First-principles data

Bi3AsSe3(010) surface (space group P21/m, #11), 8.4 Å film
functional: r2SCAN
calculated direct band gap: 0.799 eV

ordered GeS0.25Se0.5Te0.25 (space group Pm, #6), freestanding sheet, 3 layers
functional: HSE06
calculated direct band gap: 1.415 eV

Ge2STe (space group R3m), (11-20) surface, 6.0 Å film
functional: PBEsol
calculated direct band gap: 0.630 eV

SnPtS2Se2 (space group Cm), sheet, 4 layers
functional: HSE06+D3
calculated direct band gap: 1.066 eV

AuCoO2 (space group R-3m, #166)
functional: LDA+U
calculated direct band gap: 1.340 eV

InGa5N6 (space group C2), (100) surface, 9.7 Å film
functional: HSE06
calculated direct band gap: 2.468 eV

Ag3PSe4 (space group Pmn21), (100) surface, 15.7 Å film
functional: HSE06
calculated direct band gap: 1.920 eV

Ba3Lu2O6 (space group I4/mmm), (101) surface, 8.4 Å film
functional: r2SCAN
calculated direct band gap: 3.081 eV

Sr2ZrTiO6 (space group I4/m)
functional: HSE06
calculated direct band gap: 4.207 eV

AcFBrI (space group R3m, #160)
functional: HSEsol
calculated direct band gap: 4.499 eV

LaPdP (space group P63/mmc), (11-20) surface, 8.5 Å film
functional: HSE06
calculated direct band gap: 0.678 eV

BeZn3Se4 (space group R3m, #160)
functional: HISS
calculated direct band gap: 3.221 eV

Sr2SnI6 (space group C2/m, #12)
functional: HLE17
calculated direct band gap: 3.180 eV

La2CrO6 (space group C2/c), (001) surface, 16.0 Å film
functional: r2SCAN
calculated direct band gap: 2.080 eV
experiment: bulk La2CrO6 (C2/c): band gap = 2.39 eV (powder, diffuse reflectance absorption edge)

SnSSe (space group P2/m, #10), freestanding sheet, 1 layer
functional: HSE06+D3
calculated direct band gap: 1.857 eV

PbSn2Te3 (space group Immm, #71)
functional: SCAN+rVV10
calculated direct band gap: 0.206 eV